Simulation summary

CaMgSn2O6 [Pmn21] (on the lattice of CaMgTi2O6) was studied in B1WC, where its computed lowest direct bandgap equals 4.721 eV.

CeSn [Cmcm, No. 63] (lattice parameters set to CeGa values) was studied in DFT-PBEsol, where its mean magnitude of the group velocity on the Fermi surface equals 0.774 10⁵ m/s, its spin polarization near the Fermi level equals 49.14 % and its largest on-site spin moment equals 0.335 μB.

Ga4Mn2RhRu5 [Cm, No. 8] (+3% biaxial strain parallel to (010), zero out-of-plane strain) was studied in DFT-PBEsol (remark: not the ground state), where its net magnetization equals 0.4 μ_B/atom.

InAlPAs [P3m1] was studied in M11, where its computed lowest direct bandgap equals 5.753 eV.

Within r²SCAN+D3(BJ), LuSe5 [Cmcm] is found to have a ΔH_f of -0.7 eV/atom.

Within DFT (LDA), Al6Ga2Mn [P-62c, No. 190] (remark: doubtful: it includes the strain energy of another functional's geometry) is found to have a ΔH_f of 0.0 eV/atom.

Within DFT (LDA), Cu3V [P63/mmc, No. 194] is found to have a ΔH_f of 0.2 eV/atom.

Within DFT (r2SCAN), N2O8SrTi [C2/c, No. 15] is found to have a shortest Sr–X distance (X in the first shell) of 2.543 angstrom and a longest Sr–neighbour distance in the first coordination sphere of 2.709 angstrom.

Within mBEEF, layered perovskite O4Sr2V ((001) biaxial strain, ε = -0.75%) is found to have a computed band gap of 0.0 eV. In the lab, O4Sr2V (I4/mmm) shows a band gap of 0.2 eV (film, optical conductivity).

Within SevenNet-l3i5 (machine-learned potential), PSiTa [P4/nmm, No. 129] is found to have a ΔH_f of -0.7 eV/atom.

Within PET-OMat-S (machine-learned potential), CoRhZr4 [I422, No. 97] is found to have a Hill shear modulus of 10.75 GPa, an E_VRH of 31.25 GPa, a C11 of 142.8 GPa, a C12 of 127.0 GPa, a C13 of 96.02 GPa and a C33 of 114.8 GPa.

Within DFT (r2SCAN), Re5Si [Cmmm] (on the lattice of Re5Ga) is found to have a computed band gap of 0.0 eV.

Within PET-OMat-S (machine-learned potential), CdPb4S2Se3 [R3m, No. 160] is found to have a lowest optical phonon frequency at Γ (imaginary shown as negative) of 30.13 cm^-1.

Within SevenNet-0 (machine-learned potential), YTaBi2O8 [Imm2] is found to have a Hill shear modulus of 51.92 GPa, an E_VRH of 136.9 GPa, a highest phonon frequency at q = 0 for the cell used in the calculation of 719.1 cm^-1, a Poisson's ratio from the Hill-averaged bulk and shear moduli of 0.319, a speed of sound (longitudinal, polycrystalline) of 5.046 km s⁻¹ and a S-wave velocity of the polycrystalline material of 2.604 km s⁻¹.

Within DFT (r2SCAN), Bi2Sr3 [P-3m1, No. 164] is found to have a computed band gap of 0.7 eV.

C7H10NO5P [P-1, No. 2] was studied in HSE06+D3(BJ), where its computed band gap equals 4.6 eV.

BeO [P42/mnm, No. 136] ((001) biaxial strain, ε = +1%) was studied in DFT-PBEsol, where its mean atomic volume equals 7 Å³ per atom. In experiments on unstrained BeO (P42/mnm), the volume is 6.97 Å³/atom (diffraction).

CaSe2Te4Zn5 [P3m1, No. 156] was studied in hybrid DFT (HSE06), where its mass per unit volume equals 4.944 g/cm3, its ⟨d_NN⟩ equals 2.605 angstrom, its a-axis length equals 4.291 angstrom, its c equals 21.81 angstrom and its mean Ca-site bond distance (CN = 4) equals 2.976 angstrom.

Within DFT-PBEsol, SrTa2O6 [P4/mmm] is found to have a photon energy at which the absorption coefficient reaches 10 μm⁻¹ of 3.383 eV, a reflectance (589 nm) of 17.78 %, a RI at 589 nm of 2.458, a k at 589 nm of 0.000, a RI at 193 nm of 1.178 and a k at 193 nm of 1.616.

Lu5SSe4 [I4/mmm, No. 139] ((001) biaxial strain, ε = -3%) was studied in PET-MAD-S 1.6 (machine-learned potential), where its mean atomic volume equals 20 Å³ per atom.

Hg2Te3Zn [I4/mmm, No. 139] was studied in DFT (r2SCAN), where its ΔH_f equals -0.1 eV/atom.

Within DFT-PBEsol, KLiSeO4 [Imm2] (Imm2 order) (remark: doubtful: a missing or small moment may come from starting with too little spin, or none) is found to have a density of states N(E) averaged over approximately E_F ± 0.4 eV of 0.296 states/eV per atom and a configurational energy (F-43m ordering taken as zero) of 220.7 meV atom⁻¹.

Within HSE06+D3, LaFI2 [P63/mmc] is found to have a computed band gap of 3.8 eV.

Fe3Pd3Pt2Ni2 [Pm] was studied in DFT-PBEsol, where its density of states N(E) averaged over approximately E_F ± 0.2 eV equals 0.959 states/eV per atom, its spin polarization near the Fermi level equals -55.89 % and its largest on-site spin moment equals 2.955 μB.

Within HSE06+D3(BJ), CNNaO [R-3, No. 148] is found to have a computed lowest direct bandgap of 6.449 eV.

Within Stillinger-Weber (force field), Cd5S2Te4Zn [Cm, No. 8] is found to have a Hill shear modulus of 24.89 GPa, an E_VRH of 64.19 GPa, a Poisson's ratio from the Hill-averaged bulk and shear moduli of 0.290, a speed of sound (longitudinal, polycrystalline) of 3.876 km s⁻¹, a S-wave velocity of the polycrystalline material of 2.109 km s⁻¹ and an elastic-constant Debye temperature T_D of 226.1 K.

Within vdW-DF2, OZr3 [R-3c, No. 167] is found to have a computed band gap of 0.0 eV.

CdO8SnZn5 [Immm, No. 71] was studied in DFT (r2SCAN), where its mean atomic volume equals 11 Å³ per atom.

C5N4 [R3c, No. 161] (pressure: 1 GPa) was studied in HLE17 (remark: doubtful), where its electron band mass equals 5.43 m_e.

Within r²SCAN+rVV10, PtSe6SnZr [P-31c, No. 163] is found to have a mean atomic volume of 25 Å³ per atom.

Cu2HgSnTe4 [I-42m, No. 121] (uniaxial ε_[001] = +2.4%, ε_⊥ = 0) was studied in DFT-PBEsol, where its energy difference ΔE with respect to the unstrained lattice equals 3.317 meV atom⁻¹ and its applied uniaxial stress (σ > 0 for tension) equals 1.565 GPa.

AsGa6N3P2 [Pmm2, No. 25] was studied in hybrid DFT (HSE06) (remark: doubtful), where its computed lowest direct bandgap equals 0.466 eV.